formula, symmetry, case, theory, result, experimental value
In2AlGa5P6Sb2, Pm, -, r²SCAN, "a-axis length 7.029 angstrom; lattice constant b 4.059 angstrom; c-axis length 13.52 angstrom; density ρ 4.521 g cm⁻³; ⟨dNN⟩ 2.425 angstrom; ∠(a, c) of the conventional cell 100.0 deg", -
Mg3PN3, P63/mmc, at 4.5 GPa, r²SCAN, a-axis length 3.467 angstrom; c-axis length 16.73 angstrom; density ρ 2.783 g cm⁻³; ⟨dNN⟩ 1.847 angstrom; minimum first-shell coordination distance d_min of N 1.623 angstrom; largest N–ligand distance in the first coordination shell 2.028 angstrom, -
ordered BeGeP0.5Sb0.5As, #5, -, r²SCAN, a-axis length 12.21 angstrom; lattice constant b 5.478 angstrom; c-axis length 5.470 angstrom; density ρ 4.724 g cm⁻³; ⟨dNN⟩ 2.272 angstrom, -
potassium aluminum fluoride K2AlF6, #164, at p = 15 GPa, GGA-PBEsol, a-axis length 5.262 angstrom; c-axis length 4.083 angstrom; density ρ 3.717 g cm⁻³; ⟨dNN⟩ 1.940 angstrom, -
MgZrSe2, P63/mmc, -, r²SCAN, a-axis length 3.736 angstrom; c-axis length 13.38 angstrom; density ρ 5.613 g cm⁻³; ⟨dNN⟩ 2.710 angstrom, -
AlB2-type MnB2, -, -, r²SCAN, a-axis length 3.005 angstrom; c-axis length 3.020 angstrom; density ρ 5.381 g cm⁻³; ⟨dNN⟩ 1.923 angstrom; minimum first-shell coordination distance d_min of Mn 2.300 angstrom; largest Mn–ligand distance in the first coordination shell 2.300 angstrom, "a = 3.009, c = 3.039 Å, density 5.3 g/cm³"
Co3Pd, P-6m2, spins ferromagnetic, GGA-PBEsol, a-axis length 2.571 angstrom; c-axis length 8.155 angstrom; density ρ 10.08 g cm⁻³; ⟨dNN⟩ 2.460 angstrom, -
GaAl5P4As2, #8, under biaxial strain of -2% in the (001) plane, r²SCAN, a-axis length 14.23 angstrom; lattice constant b 3.830 angstrom; c-axis length 9.458 angstrom; density ρ 3.199 g cm⁻³; ⟨dNN⟩ 2.362 angstrom; minimum first-shell coordination distance d_min of P 2.342 angstrom, -
HfVF6, Fm-3m, -, r²SCAN, a-axis length 8.106 angstrom; density ρ 4.283 g cm⁻³, a = 8.042 Å (diffraction)
Ti5W3CN3, Imm2, at 2 GPa, r²SCAN, a-axis length 6.063 angstrom; lattice constant b 6.979 angstrom; c-axis length 6.985 angstrom; density ρ 9.493 g cm⁻³; ⟨dNN⟩ 2.028 angstrom; minimum first-shell coordination distance d_min of N 1.997 angstrom, -
yttrium gallium selenide Y3GaSe2, #71, at p = 6 GPa, r²SCAN, a-axis length 3.910 angstrom; lattice constant b 5.686 angstrom; c-axis length 12.39 angstrom; density ρ 5.962 g cm⁻³; ⟨dNN⟩ 2.835 angstrom; minimum first-shell coordination distance d_min of Se 2.841 angstrom, -
lithium bismuth antimonide Li9BiSb2, #71, under biaxial strain of -0.75% in the (001) plane, HSE, a-axis length 4.613 angstrom; lattice constant b 6.504 angstrom; c-axis length 13.95 angstrom; density ρ 4.086 g cm⁻³; ⟨dNN⟩ 2.812 angstrom; minimum first-shell coordination distance d_min of Li 2.801 angstrom, -